{"compound": "CrTiS4", "space_group": "Cmmm", "system": "neutral Cr vacancy, 24-atom cell", "method": "PBE", "density of states within about 0.4 eV of the Fermi energy [states/eV per atom]": 0.513, "electron spin polarization in an energy window around E_F [%]": 46.65, "cell spin magnetic moment [μB]": 2.811, "maximum site-projected spin moment [μB]": 1.963}
{"compound": "TaNbCN", "space_group": "Pmm2", "method": "PBEsol", "density of states within about 0.4 eV of the Fermi energy [states/eV per atom]": 0.502}
{"compound": "hexagonal close-packed Ti", "method": "PBE", "density of states within about 0.4 eV of the Fermi energy [states/eV per atom]": 1.257, "direction-averaged Drude plasma frequency [eV]": 3.827, "intraband plasma energy for polarisation parallel to the basal plane [eV]": 3.787, "c-axis Drude plasma frequency [eV]": 3.906, "bulk resistivity × MFP, directional mean [10⁻¹⁶ Ω m²]": 11.69, "ρλ perpendicular to the c-axis [10⁻¹⁶ Ω m²]": 12.71, "measured": "plasma energy = 2.52 eV (Drude fit by eye to infrared optical constants)"}
{"compound": "YCd₄SbS₃O", "space_group": "Pmmm, orthorhombic", "method": "PBE", "density of states within about 0.4 eV of the Fermi energy [states/eV per atom]": 0.152}
{"compound": "Fe₂Ni", "space_group": "P3̄m1, trigonal", "system": "Co at the Ni position, sublattice concentration 1/9", "method": "PBEsol", "density of states within about 0.4 eV of the Fermi energy [states/eV per atom]": 1.264, "cell spin magnetic moment [μB]": 50.82, "maximum site-projected spin moment [μB]": 2.402}
{"compound": "TaC", "space_group": "P6₃mc, hexagonal", "system": "neutral Ta vacancy (site 2 of 2), periodic cell with 32 atoms", "method": "PBE", "density of states within about 0.4 eV of the Fermi energy [states/eV per atom]": 0.382}
{"compound": "hcp Zn", "space_group": "P63/mmc", "system": "(10-10) surface, 6.9 Å film", "method": "PBE", "density of states within about 0.4 eV of the Fermi energy [states/eV per atom]": 0.290}
{"compound": "ordered TaW₀.₅Mo₀.₅Al₆", "space_group": "Pmmm, orthorhombic", "system": "neutral Al vacancy (site 6 of 6), periodic cell with 32 atoms", "method": "PBE", "remark": "doubtful", "density of states within about 0.4 eV of the Fermi energy [states/eV per atom]": 0.256}
{"compound": "InGa3N2As2", "space_group": "Pm", "method": "RPBE", "density of states within about 0.4 eV of the Fermi energy [states/eV per atom]": 0.106}
{"compound": "NbWMo₂S₈", "space_group": "Pmm2, orthorhombic", "system": "As at the S position (next to 1 Mo and 2 Nb), sublattice concentration 1/16", "method": "rev-vdW-DF2", "density of states within about 0.4 eV of the Fermi energy [states/eV per atom]": 0.324}
{"compound": "NbMoAl₁₀", "space_group": "R3̄, rhombohedral", "system": "Sn at the Al position (next to 9 Al and 3 Mo), sublattice concentration 1/40", "method": "PBE", "density of states within about 0.4 eV of the Fermi energy [states/eV per atom]": 0.236}
{"compound": "CoCu₄", "space_group": "C2/m, monoclinic", "system": "Ni at the Cu position (next to 2 Co and 10 Cu), dopant: Ni, 12.5%", "method": "PBEsol", "density of states within about 0.4 eV of the Fermi energy [states/eV per atom]": 0.794, "electron spin polarization in an energy window around E_F [%]": -53.02, "cell spin magnetic moment [μB]": 3.191, "maximum site-projected spin moment [μB]": 1.488}
{"compound": "TiTaC₂", "space_group": "R3̄m, rhombohedral", "system": "vanadium at the Ti position, sublattice concentration 1/7", "method": "PBEsol", "density of states within about 0.4 eV of the Fermi energy [states/eV per atom]": 0.319}
{"compound": "TaWN₂", "space_group": "Imm2, orthorhombic", "system": "neutral W vacancy, periodic cell with 32 atoms", "method": "PBE", "density of states within about 0.4 eV of the Fermi energy [states/eV per atom]": 0.231}
{"compound": "NbWC", "space_group": "P4/nmm, tetragonal", "method": "PBEsol", "density of states within about 0.4 eV of the Fermi energy [states/eV per atom]": 0.498}
{"compound": "In₄As₃N", "space_group": "P4̄3m, cubic", "method": "PBE", "density of states within about 0.4 eV of the Fermi energy [states/eV per atom]": 0.138, "maximum zone-centre vibrational frequency of the computational cell [1/cm]": 386.8, "InAs–InN mixing energy (F4̄3m endmembers as reference) [meV atom⁻¹]": 125.8}
{"compound": "TeS₃", "space_group": "Im3̄m, cubic", "system": "I at the Te position, sublattice concentration 1/8", "method": "rSCAN", "density of states within about 0.4 eV of the Fermi energy [states/eV per atom]": 0.586}
{"compound": "Ni₃PtSi₄", "space_group": "Pm, monoclinic", "system": "Co at the Ni position (site 2 of 3), sublattice concentration 1/12", "method": "PBEsol", "density of states within about 0.4 eV of the Fermi energy [states/eV per atom]": 0.278}
{"compound": "Si4CGe3", "space_group": "R3m", "system": "P substituting for Si (next to 1 C), 1 in 16", "method": "AM05", "density of states within about 0.4 eV of the Fermi energy [states/eV per atom]": 0.125}
{"compound": "NiAs-type ZrTe (112̄0) surface", "system": "thickness t = 5.6 Å", "method": "PBEsol", "density of states within about 0.4 eV of the Fermi energy [states/eV per atom]": 0.770}
{"compound": "Ge5Si3C4", "space_group": "Pm", "system": "Ga substituting for Ge (site 2 of 5), 20% Ga", "method": "LDA", "density of states within about 0.4 eV of the Fermi energy [states/eV per atom]": 0.100}
{"compound": "WTi₄C₅", "space_group": "R3̄m, rhombohedral", "method": "PBEsol", "density of states within about 0.4 eV of the Fermi energy [states/eV per atom]": 0.257}
{"compound": "Ba2CaPbNb4O12", "space_group": "Fmmm", "system": "neutral Nb vacancy, 40-atom cell", "method": "r²SCAN", "density of states within about 0.4 eV of the Fermi energy [states/eV per atom]": 0.152}
{"compound": "TiNb₂MoN₄", "space_group": "P3̄m1, trigonal", "system": "C at the N position (next to 3 Mo and 3 Nb), dopant: C, 6.25%", "method": "PBE", "density of states within about 0.4 eV of the Fermi energy [states/eV per atom]": 0.390}